DFT results

RPBE run on monoclinic NaNiO₂ finished: lattice constant a = 5.601 Å, lattice constant b = 2.878 Å, lattice constant c = 5.730 Å, cell angle β = 111.80 degrees [measured: a = 5.319, b = 2.845, c = 5.583 Å (Rietveld refinement of powder X-ray and neutron diffraction, on the paper's own axes)]
GGA-PBEsol run on K₂Mo₃O₁₀ in No. 15 finished: lattice constant a = 14.119 Å, lattice constant b = 8.005 Å, lattice constant c = 8.820 Å, cell angle β = 98.91 degrees
PBE+D3 run on Fe2MnGa in Fm-3m finished: lattice constant a = 5.641 Å
HSE06 hybrid DFT run on YAP (YAlO₃) finished: lattice constant a = 5.328 Å, lattice constant b = 7.360 Å, lattice constant c = 5.166 Å [measured: a = 3.68 Å (perovskite, cubic or pseudocubic cell, on the paper's own axes)]
r2SCAN+D3 run on orthorhombic PdS2 in Pbca finished: lattice constant a = 5.474 Å, lattice constant b = 5.556 Å, lattice constant c = 7.510 Å [measured: a = 5.46, b = 5.541, c = 7.531 Å (powder, on the paper's own axes)]
HSEsol run on Nb₃Au in No. 223 finished: lattice constant a = 5.169 Å [measured: a = 5.203 Å (A15, arc-melted, annealed 1 week at 1400 C)]
GGA-PBE run on scheelite-type PbWO₄ finished: lattice constant a = 5.539 Å, lattice constant c = 12.268 Å [measured: a = 5.44, c = 12.01 Å (tetragonal)]
B3LYP run on NaInSe₂ in No. 166 finished: lattice constant a = 4.068 Å, lattice constant c = 21.183 Å [measured: a = 3.972, c = 20.89 Å (powder, X-ray diffraction)]